Calculated properties

Within GW (G0W0 from r²SCAN), an As_{i}[0] center in Cs2Sr2AsBi (space group P4mm) (calculated in a cell of 24 atoms) is found to have a computed maximum bandgap in the neighbourhood of the Fermi energy of 0.843 eV and a computed E_gap (HOMO-LUMO) of 0.843 eV.
Within optB86b-vdW, Fe substituting for Si in Co2Si (space group Pnma) (25% Fe) is found to have an electronic DOS in a window of about ±0.4 eV centered on the Fermi energy of 0.990 states/eV per atom, a spin polarisation near the Fermi level of -7.29 %, a total spin moment m_s of the cell of 7.03 μB and a maximum site-projected spin moment of 2.357 μB.
Within HSE06+D3(BJ), VMoS2TeSe (space group Pm) is found to have a maximum site-projected spin moment of 1.304 μB.
The (110) surface of ZnHfN2 (space group I-42d) (5.0 Å film) was studied in MACE-MPA-0 (machine-learned potential), where its surface energy per unit area equals 1.6 J m-2.
ordered SnGeSe1.75S1.25 (space group P1) was studied in HSE (remark: doubtful: it includes the strain energy of another functional's geometry), where its energy relative to the composition-weighted average of SnGeSe3 and SnGeS3 in their P21/c forms equals 8.077 meV per atom.
Within vdW-DF-C09, a Pt_{Ir} center in double perovskite Ba2LuIrO6 (on 1 of 4 sublattice sites) is found to have an electronic DOS in a window of about ±0.4 eV centered on the Fermi energy of 0.401 states/eV per atom, a spin polarisation near the Fermi level of -16.73 %, a total spin moment m_s of the cell of 5.444 μB and a maximum site-projected spin moment of 0.889 μB.
Zr2AuGe2 (space group P4/mbm) was studied in MS1, where its electronic DOS in a window of about ±0.2 eV centered on the Fermi energy equals 0.369 states/eV per atom.
A 2D form of ZrSe2 (space group P-6m2) (2-layer stack) was studied in HSE03, where its CBM depth below vacuum equals 5.5 eV. Measurements on ZrSe2 (P-3m1) find an electron affinity of 5.02 eV ((001) face, photoemission threshold minus known band gap).
La8Al2Sb2SeS3 (space group C2/m) was studied in HSE, where its electronic DOS in a window of about ±0.4 eV centered on the Fermi energy equals 0.380 states/eV per atom and its energy relative to the composition-weighted average of La4AlSbSe2 and La4AlSbS2 in their P2/m forms equals 1.130 meV per atom.
C substituting for P (next to 4 Nb, 4 P and 1 Ta) in TaNbSi2P2 (space group P4mm) (1 in 16) was studied in HSE, where its ΔE_sub equals 3.6 eV.
The (110) facet of ordered Sr0.5Ca0.5O (space group P4/mmm) (slab thickness = 7.4 Å) was studied in GGA-PBEsol, where its computed bandgap energy equals 2.6 eV.
Within GGA-PBEsol, Mg substituting for Zn (next to 8 Ca) in Ca6AuZn5 (space group C2/m) (1 in 15) is found to have a ΔE_sub of 0.3 eV.